Calculated properties

With PBEsol, we obtain for a (001)-oriented germanium ditelluride surface (space group C2/c) (20.1 Å film) a DOS near EF (about ±0.2 eV) of 0.197 states/eV per atom.

As measured, undoped TiS3 (P21/m) has a band gap of 0.9 eV (77 K, photocurrent spectroscopy). Calculations on Sr substituting for Ti in TiS3 (space group P21/m) (1 in 8) with r²SCAN+rVV10 yield a calculated widest band gap in the vicinity of the Fermi level of 0.485 eV and a calculated energy gap between occupied and unoccupied states of 0.485 eV.

With HSE06, we obtain for a (11-20)-oriented Zr3NbC2N2 surface (space group P-6m2) (4.8 Å film) a WF of 3.39 eV.

With PET-OMat-S+D3(BJ) (machine-learned potential), we obtain for the neutral arsenic vacancy (VAs) (site 1 of 2) in AsTe2 (space group P21) (36-atom cell, As-rich) (remark: doubtful: it relaxed to a cell whose proportions differ from the given one's by over 8%) a formation energy E_f of 0.74 eV.